compound; space group; case; method; remark; result; lab value
RuSi; Fm-3m, #225; -; DFT-PBE; doubtful; DOS near E_F (about ±0.2 eV) 0.332 states/eV per atom; -
Ge₃Si₃N₈; Imm2, #44; (001) biaxial strain, ε = -1.5%; DFT-PBEsol; -; "a-axis length 5.567 angstrom; b 5.590 angstrom; unit cell dimension c 8.109 angstrom; D_calc 5.452 g/cc; average nearest-neighbor distance 1.851 angstrom; minimum first-shell coordination distance d_min of Ge 1.852 angstrom"; -
Si₃Ge₂Sn; P3m1, #156; ε_[0001] = -0.5%, uniaxial; DFT-PBE; -; average strain perpendicular to the loading direction 0.095 %; -
Sc₂Se₃; R-3m, #166; -; PBE+D3(BJ); -; lowest zone-centre optic mode frequency (negative when imaginary) 68.24 cm^-1; -
3C-GaP; -; -; DFT-r2SCAN; doubtful: it includes the strain energy of another functional's geometry; formation energy from the elements -0.5 eV per atom; formation enthalpy = -24.4 kcal/mol (sphalerite, 298 K, dissociation pressure)
Zr₂CN; P4/mmm, #123; ε_[001] = +3%, uniaxial; DFT-PBEsol; -; average strain perpendicular to the loading direction -0.471 %; -
Hf3TiO8; P-4m2; at 12 GPa; DFT-PBE; doubtful; harmonic average of the effective mass of holes over crystal directions 1.148 m₀; -
In₂TeS; Ima2, #46; -; DFT-PBEsol; doubtful: it includes the strain energy of another functional's geometry; formation energy from the elements -0.3 eV per atom; -
Mg₂SiSe₆S; -; sheet, +1.5% equibiaxial in-plane strain; DFT-r2SCAN; doubtful: the cells may differ in a second way, such as a distortion that only some of them made, so their differences needn't come from the stated change; E_vac − E_CBM 5.2 eV; -
6R-TaS2; R3m; started as R3m (form 2); DFT (LDA); doubtful: it includes the strain energy of another functional's geometry; E − E_2H 3.21 meV/atom; -
RbAgGeF6; P3m1; -0.8% uniaxial strain along [0001]; DFT (LDA); -; calculated E_g 2.7 eV; -
L12 Pt₃Pb; -; -; DFT-r2SCAN; -; atomic volume 17 Å^3/atom; volume = 16.71 Å³/atom (diffraction)
HgZnS₂; P3m1, #156; -; Stillinger-Weber (force field); -; bulk modulus B 85 GPa; -
Sr2HfFeO6; Fm-3m; -; DFT-r2SCAN; -; calculated E_g 0.0 eV; -
TiTaRu₂; Fm-3m, #225; under 12 GPa; revPBE; -; Fermi velocity averaged over the Fermi surface 3.574 10⁵ m/s; -
WN; P6₃mc, #186; -; DFT-r2SCAN; -; lowest zone-centre optic mode frequency (negative when imaginary) 88.70 cm^-1; -
Hf₃SSe₅; R3, #146; (0001) biaxial strain, ε = +1%; rev-vdW-DF2; -; average electron effective mass 0.49 m₀; -
Zr₃GeO₈; Amm2, #38; -; DFT-PBE; -; formation energy from the elements -2.8 eV per atom; -
HfIr₂TiO₈; Pm, #6; under 8 GPa; DFT-r2SCAN; -; DOS near E_F (about ±0.4 eV) 0.304 states/eV per atom; -
K₃MgMn₂F₉; P4/mmm, #123; -; PBE+U; -; atomic volume 15 Å^3/atom; -
Ba₃Ru₂O₇; I4/mmm, #139; -; DFT-PBEsol; doubtful; magnetic moment per atom 0.3 μ_B/atom; -
La2LuYO6; Pm; -; HSE03; -; calculated direct gap E_g,dir 5.404 eV; -
Pd; Fm-3m; -; DFT-PBE; -; atomic volume 15 Å^3/atom; volume = 14.71 Å³/atom (diffraction)
HfZrTiGeO₈; I-4, #82; ε_[001] = +1.5%, uniaxial; mBJ; -; calculated E_g 4.2 eV; -
MnZnO2; Pmc21; -3% biaxial strain in the (001) plane; optB88-vdW; doubtful; "DOS near E_F (about ±0.2 eV) 0.054 states/eV per atom; spin polarization near E_F 72.94 %"; -
CoNiSi₄; P4/mmm, #123; -3.6% biaxial (001) strain at constant perpendicular cell length; MACE-MPA-0 (machine-learned potential); -; "strain energy E_s 50.56 meV/atom; mean in-plane stress σ_∥ (positive = tensile) -18.71 GPa"; -
HfZr₂Ti₂N₅; R3m, #160; -; vdW-DF-cx; -; DOS near E_F (about ±0.2 eV) 0.372 states/eV per atom; -
MgZnO₂; P3m1, #156; -; PET-OMat-S (machine-learned potential); -; lowest zone-centre optic mode frequency (negative when imaginary) 131.4 cm^-1; -
InBCO; -; sheet; DFT (LDA); doubtful; E_vac − E_CBM 6.8 eV; -
marcasite FeS2; Pnnm; -; DFT-PBE; without LO-TO splitting; top zone-centre optical mode 454 cm^-1; highest zone-centre phonon = 455 cm⁻¹ (Raman scattering)
TiZrSi₄; Amm2, #38; -; DFT-PBE; doubtful: it includes the strain energy of another functional's geometry; formation energy from the elements -0.6 eV per atom; -
HfMoN₂; P-3m1, #164; (11-20) biaxial strain, ε = +0.8%; DFT-PBE; -; "DOS near E_F (about ±0.2 eV) 0.284 states/eV per atom; Fermi velocity averaged over the Fermi surface 3.665 10⁵ m/s; strain energy E_s 2.687 meV/atom; mean in-plane stress σ_∥ (positive = tensile) 5.006 GPa"; -